Simulation summary

Q: What does DFT-HSE06 give for Al₂As₄Ga₅Sb₃ [No. 160]?
A: The volume is 25.5 Å³ per atom.

Task: estimate the PET-OMat-S (machine-learned potential) result for CdS₂Zn [No. 26].
Answer: volume 23.0 Å³ per atom

Task: estimate the DFT-r2SCAN result for Ni2GaSb [P-6m2].
Answer: volume 15.5 Å³ per atom

Task: estimate the SG4 result for HgK₂Se₄Sn [No. 121].
Answer: volume 27.9 Å³ per atom
Experiment gives it a volume of 28.27 Å³/atom (diffraction).

Task: estimate the DFT-PBEsol result for orthorhombic barium silicide.
Answer: volume 27.7 Å³ per atom
As measured, it has a volume of 29.03 Å³/atom (diffraction).

Task: estimate the DFT-r2SCAN result for Sb₂ScTi₂Zr [No. 107].
Answer: volume 20.7 Å³ per atom

Q: What does AM05 give for half-Heusler VRuSb [F-43m]?
A: The volume is 17.7 Å³ per atom.

Task: estimate the DFT-r2SCAN result for AgBa₂CCu [No. 123].
Answer: volume 25.9 Å³ per atom

Task: estimate the DFT-r2SCAN result for Ti6HfAl [P-6m2].
Answer: volume 17.7 Å³ per atom

Task: estimate the DFT-r2SCAN result for Mn3Co4Sn [I4/mmm].
Answer: volume 12.3 Å³ per atom

Task: estimate the DFT (LDA) result for NbPtSe₈Sn₂ [No. 10] (remark: doubtful: it relaxed to a cell whose proportions differ from the given one's by over 8%).
Answer: volume 23.0 Å³ per atom

Task: estimate the MACE-MPA-0 (machine-learned potential) result for KIBr2 [P63/mmc].
Answer: volume 51.1 Å³ per atom

Q: What does DFT-PBEsol give for Cd₂Hg₂S₃Te [No. 6]?
A: The volume is 27.2 Å³ per atom.

Q: What does DFT (LDA) give for AgInSn [No. 107]?
A: The volume is 21.7 Å³ per atom.

Task: estimate the LDA+SOC result for ZrZn [Pm-3m].
Answer: volume 17.4 Å³ per atom
Measurements on ZrZn (Pm-3m) find a volume of 18.56 Å³/atom (diffraction).

Task: estimate the DFT-r2SCAN result for CaNNbO₂ [No. 99].
Answer: volume 13.7 Å³ per atom

Q: What does HSE12s+SOC give for CGe₃Si₃Sn [No. 160]?
A: The volume is 19.8 Å³ per atom.

Q: What does DFT-PBEsol give for Al₄GaN₅ [No. 82]?
A: The volume is 10.7 Å³ per atom.

Q: What does r2SCAN+SOC give for C₂TaZr [No. 166]?
A: The volume is 12.0 Å³ per atom.

Q: What does DFT-HSE06 give for BaCa₂Zn [No. 123]?
A: The volume is 39.0 Å³ per atom.

Task: estimate the DFT-r2SCAN result for AgInSeS [I212121].
Answer: volume 26.2 Å³ per atom

Task: estimate the vdW-DF-cx result for O₂P [No. 5] (remark: doubtful: it relaxed to a cell whose proportions differ from the given one's by over 8%).
Answer: volume 13.6 Å³ per atom

Task: estimate the PET-OMat-S (machine-learned potential) result for AgCu₇ [No. 225].
Answer: volume 12.6 Å³ per atom

Task: estimate the r2SCAN+D3(BJ) result for BaO4 [P2/m].
Answer: volume 15.2 Å³ per atom